Simulation summary

DFT-PBEsol gives Ti3Nb2V2N7 (space group R3m) (at 20 GPa) an electronic density of states near the Fermi level (within about 0.4 eV) of 0.521 states/eV per atom. As measured, In0.75Al0.25P (alloy, P63mc) has a band gap of 2.05 eV (nanostructure, 300 K, cathodoluminescence). HSE06@PBE predicts that ordered In0.75Al0.25P (space group Cm, No. 8) has a calculated electronic band gap of 1.9 eV. DFT (LDA) gives Hf5Mn4Cu (space group P4/mmm) a net magnetic moment μ of 0.1 Bohr magnetons per atom. DFT-PBEsol predicts that Y3Co2Sn4 (space group P-6, No. 174) has an electronic density of states near the Fermi level (within about 0.2 eV) of 0.337 states/eV per atom. DSH predicts that C2H8FN4O4P (space group Cc) (at 1.5 GPa) has a calculated electronic band gap of 9.2 eV. DFT (r2SCAN) predicts that Ti4PbC2Se (space group P-6m2, No. 187) (with the lattice vectors of Zr4PbC2Se) has an electronic density of states near the Fermi level (within about 0.2 eV) of 0.551 states/eV per atom. AM05 gives TeSe (space group P1, No. 1) a volume of 29 Å³/atom. DFT-PBEsol gives Cs2ZnSi (space group Cmcm, No. 63) (ε_biax = -1% in the (001) plane) a volume of 36 Å³/atom.